Simulation summary

| compound | symmetry | system | theory | remark | result | lab value |
|---|---|---|---|---|---|---|
| Hf8CoPd3 | No. 123 | - | PBEsol | doubtful | largest spin moment on one atom 0.395 μB | - |
| BaIn3 | No. 221 | - | r2SCAN | - | bulk modulus 34 GPa | - |
| C4Cl3CoO4Si | No. 146 | -0.75% [11-20] uniaxial strain | r2SCAN+D3(BJ) | - | energy relative to the unstrained cell 0.019 meV/atom; uniaxial stress, positive in tension -0.034 GPa | - |
| BaMgAg2V2O8 | No. 147 | +1.6% [0001] uniaxial strain | PBEsol | - | volume 13.4 Å³/atom | - |
| Na2SnBr4 | No. 65 | - | PET-OMat-S (machine-learned potential) | without LO-TO splitting | top optical phonon 171 cm-1 | - |
| Mn2Ni3Au3 | No. 47 | - | HSE06 | doubtful | spin polarisation near the Fermi level -15.84 % | - |
| SnGa4S7 | No. 7 | (001) biaxial strain, ε = +1% | HSE06 | - | calculated smallest direct gap 3.345 eV | unstrained SnGa4S7 (Pc): band gap 3.1 eV |
| ZnAsP | R3m | - | LDA | - | density of states within about 0.2 eV of the Fermi level 0.301 states/eV per atom; mean Fermi velocity 10.04 10⁵ m/s | - |
| BeCd3S4 | P-43m | - | PET-MAD-S 1.6 (machine-learned potential) | - | volume 22.0 Å³/atom | - |
| Sn4GaS8 | No. 216 | - | HSE06 | - | bulk modulus 47 GPa | - |
| beta-PbO2 | - | (110) biaxial strain, ε = -0.5% | r2SCAN | - | strain normal to the (110) plane 0.203 % | - |
| MgZn2HgS4 | No. 82 | - | r2SCAN | - | energy of formation -0.95 eV/atom | - |
| HfS2Br2 | No. 12 | (001) biaxial strain, ε = +4.5% | HSE06+D3 | - | calculated smallest direct gap 2.569 eV; mean in-plane stress, positive in tension 3.562 GPa | - |
| Co2AgCu | P4mm | - | HISS | - | density of states within about 0.2 eV of the Fermi level 0.200 states/eV per atom; spin polarisation near the Fermi level -0.77 %; largest spin moment on one atom 2.292 μB | - |
| CaCrBr6 | No. 148 | - | r2SCAN+SOC | - | net moment 0.26 μB/atom | - |
| WS2 | No. 187 | at 1.5 GPa | r2SCAN+rVV10 | - | calculated band gap 1.35 eV | WS2 (P-6m2): optical gap 2.0 eV (film, 1 layer, photoluminescence) |
| PtPd6Au | P4/mmm | - | PBEsol | - | volume 14.9 Å³/atom | - |
| InAl3P2Sb2 | No. 35 | - | B3PW91 | - | calculated band gap 1.50 eV | - |
| Sc6PSb5 | C2/m | - | BEEF-vdW | doubtful: it includes the strain energy of another functional's geometry | energy of formation -0.97 eV/atom | - |
| β-CrPO4 | - | AFM stacking of FM (010) layers | WC | doubtful: it includes the strain energy of another functional's geometry | energy relative to the ferromagnetic start -6.58 meV per Cr atom | - |
| Rb2K2Ag2AsP | P1 | P1 order with 50% unlike pairs | PBEsol | - | volume 29.5 Å³/atom | - |
| scheelite-type BaWO4 | No. 88 | -1.2% [001] uniaxial strain | HSE06 | - | mean transverse strain 0.341 % | - |
| Sn2Cd3Te5 | No. 166 | - | r2SCAN | - | calculated band gap 0.00 eV | - |
| Zr2Ti2W3N7 | No. 160 | - | PET-OMat-S (machine-learned potential) | without LO-TO splitting | top optical phonon 569 cm-1 | - |